orthorhombic Ta₂SnCaO₇ (Imma, orthorhombic) by DFT (LDA) (remark: doubtful: it includes the strain energy of another functional's geometry) -> enthalpy of formation -3.0 eV atom⁻¹
antifluorite Li₂Se (Fm3̄m, cubic), I(Se), 1 in 16 by MS2 (remark: doubtful: it includes the strain energy of another functional's geometry) -> energy of substitution 2.6 eV
L12 Pt₃V by DFT-PBE -> volume 15 Å³ per atom [measured: volume = 14.59 Å³/atom (diffraction)]
tetragonal SrTiO3 (I4/mcm), (100) surface, 11.1 Å film by DFT-PBE -> mean distance to the closest neighbouring atom 2.004 Å, slab thickness d between the centres of the outermost atoms 10.43 Å, shortest interatomic distance d_min 1.769 Å
LuY (R-3m) by DFT-PBEsol -> volume 29 Å³ per atom
InSb-I, (110) surface, 11.6 Å film by PET-OMat-S (machine-learned potential) -> surface formation energy 0.3 J/m²
InAs, (110)-oriented slab, about 9 Å thick, with N for the outermost As by DFT-PBEsol -> ionization potential (IP) 4.8 eV
rock-salt SiC (Fm3̄m, cubic) by DFT (LDA) -> volume 8 Å³ per atom [measured: SiC (24-layer polytype, R3m): volume = 10.37 Å³/atom (diffraction)]
Cd3ZnS2Se2 (P3m1), neutral Se vacancy (next to 4 Cd), 32-atom cell, from the pure elements by DFT-PBE (remark: doubtful: it includes the strain energy of another functional's geometry) -> defect formation energy 2.0 eV
orthorhombic LiO₂, (001) surface, 6.6 Å film by DFT-PBE -> computed bandgap energy 0.0 eV
Si2CGe (R3m), As substituting for C, 1 in 7 by DFT-PBEsol -> electronic density of states near the Fermi level (within about 0.4 eV) 0.211 states/eV per atom
LiGaO2 (P4/mmm) by DFT-PBEsol -> a-axis length 2.958 Å, unit cell dimension c 3.818 Å, mass per unit volume 5.400 g/cm³, mean distance to the closest neighbouring atom 1.909 Å, mean Ga–neighbor distance (6 nearest neighbors) 2.031 Å [measured: LiGaO2 (orthorhombic, class 2mm, Pna21): density = 4.19 g/cm³]
Zn2SeTe (R3m), neutral Zn vacancy (next to 3 Se and 1 Te), 28-atom cell, from the pure elements by MACE-MPA-0 (machine-learned potential) -> defect formation energy 1.8 eV
trigonal NbTaSSe₃ (P3m1, trigonal), Bi(Se) (site 2 of 6), 1 in 18 by MACE-MPA-0 (machine-learned potential) (remark: doubtful: it includes the strain energy of another functional's geometry) -> energy of substitution 1.5 eV
rutile (TiO₂), (001) surface, 4.4 Å film by DFT-HSE06 -> computed smallest direct gap 3.068 eV [measured: bulk TiO2 (rutile, P42/mnm): smallest direct gap = 3.2 eV]
zinc-blende GaN, (110) surface, 11.3 Å film by PET-OMat-S (machine-learned potential) -> surface formation energy 1.7 J/m²
monoclinic Ga₃In₂PAs₄ (Cm, monoclinic), Si(Ga) (site 2 of 3), 1 in 9 by MACE-MPA-0+D3(BJ) (machine-learned potential) -> energy of substitution 1.0 eV
B2 MnNi, (110) surface, 6.1 Å film by MEAM (force field) -> surface formation energy 1.5 J/m²
rock-salt PbS, (110) surface, 10.6 Å film by DFT-r2SCAN -> EA 4.2 eV [measured: PbS (Fm-3m): electron affinity = 4.6 eV (300 K)]
hieratite (K₂SiF₆) by RPBE -> computed widest band gap in the vicinity of the Fermi level 7.198 eV, computed energy separation between the highest filled and lowest empty states 7.198 eV [measured: optical gap = 9.6 eV (powder, 7.3 K, exciton peak in synchrotron VUV luminescence excitation spectrum)]
B2 RuSi, (110) surface, 12.5 Å film by SCAN (remark: doubtful: it includes the strain energy of another functional's geometry) -> surface formation energy 1.9 J/m²
Pb2STe (R-3m) by HSEsol -> computed smallest direct gap 0.964 eV
bcc Au by DFT-PBE -> electronic density of states near the Fermi level (within about 0.2 eV) 0.292 states/eV per atom, mean Fermi velocity ⟨vF⟩ 13.73 10⁵ m/s
Al4Se3S (P3m1), Sn substituting for Al (site 3 of 4), 1 in 16 by PBE+D3(BJ) (remark: doubtful) -> energy of substitution 1.4 eV
SnGeTi2O8 (Pmmm) by DFT-r2SCAN -> volume 11 Å³ per atom
hexagonal ZrCl₃ (P6₃/mcm, hexagonal), under +1.6% of biaxial strain in the (0001) plane by rev-vdW-DF2 -> a-axis length 6.468 Å, unit cell dimension c 6.021 Å [measured: unstrained ZrCl3 (β-TiCl3 type, P63/mcm): a = 6.38 Å (X-ray diffraction)]
B4Sb3As (P-43m) by DFT-PBEsol (remark: doubtful: it includes the strain energy of another functional's geometry) -> E_mix (ref. BAs and BSb, both F4̄3m) 42.52 meV/atom
orthorhombic Sc₂InN₃ (Immm, orthorhombic), (010) surface, 9.1 Å film by DFT-PBEsol -> mean distance to the closest neighbouring atom 2.214 Å, slab thickness d between the centres of the outermost atoms 6.864 Å, shortest interatomic distance d_min 2.161 Å
hexagonal Ag₃Zn (P6₃/mmc, hexagonal), Cu(Zn), 16.7% Cu by DFT-r2SCAN -> a-axis length 5.705 Å, unit cell dimension c 4.645 Å, average distance from the impurity site to the 12 nearest atoms 2.834 Å, atomic volume change ΔΩ/Ω0 -0.734 %
tetragonal Ni₂Pt (I4/mmm, tetragonal), (110) surface, 9.3 Å film by DFT-PBEsol -> mean distance to the closest neighbouring atom 2.434 Å, slab thickness d between the centres of the outermost atoms 7.525 Å, shortest interatomic distance d_min 2.354 Å
tetragonal NbSrO₃ (P4/mbm, tetragonal) by SevenNet-0 (machine-learned potential) -> volume 14 Å³ per atom [measured: NbSrO3 (Pnma): volume = 13.07 Å³/atom (diffraction)]
orthorhombic Zr₂Hf₂CN₃ (Imm2, orthorhombic), V(Hf)× (next to 2 C and 4 N), 32-atom cell, from the pure elements by DFT-PBE (remark: doubtful: it includes the strain energy of another functional's geometry) -> defect formation energy 4.4 eV